* AgCuGa2Te3Se [P1], P1 order with 67% unlike pairs: DFT-LDA (remark: doubtful: the gap is so narrow that the bands may be crossed or inverted) calculated band gap 0.07 eV
* YInMn2O7 [Imma]: HSE06 hybrid DFT net moment 0.55 μB per atom
* FeB-type titanium monoboride, +1.5% uniaxial strain along [100]: r2SCAN+rVV10 volume 10.6 Å³ per atom [experiment: unstrained TiB (Pnma): volume = 10.67 Å³/atom (diffraction)]
* LuAgS2 [I41md], at 1.5 GPa: r2SCAN meta-GGA hole mass (harmonic mean over directions) 0.532 m_e
* body-centered cubic argon: PBEsol+D3(BJ) volume 38.3 Å³ per atom
* Hf2SnS4Se2 [P3m1]: r2SCAN+D3(BJ) lattice constant a 3.680 Å, lattice constant c 18.03 Å, density 5.984 g/cm³, mean distance to the nearest neighbour 2.578 Å, shortest distance from Se to its first shell of neighbours 2.662 Å, longest distance from Se to its first shell of neighbours 2.668 Å
* Mn3Ga2Si [Cmmm], on the lattice of Mn3Al2Si: OFR2 net moment 1.20 μB per atom
* Sc4C3 [I-43d], -1.6% biaxial strain in the (110) plane: r2SCANh calculated band gap 0.96 eV
* Pd3Ge [P63/mmc]: r2SCAN+rVV10 calculated band gap 0.00 eV
* CsPbSb [P63mc]: HSE06 hybrid DFT (remark: doubtful: the step to a band edge, which was taken from another method's bands, may not hold here) calculated band gap 0.65 eV
* RuPt2AgAl4 [R-3m]: MACE-MPA-0 (machine-learned potential) volume 14.6 Å³ per atom
* W3Mo2 [Fmmm], -1.5% uniaxial strain along [001]: DFT (PBEsol) density of states within about 0.2 eV of the Fermi level 0.523 states/eV per atom, uniaxial stress, positive in tension -5.715 GPa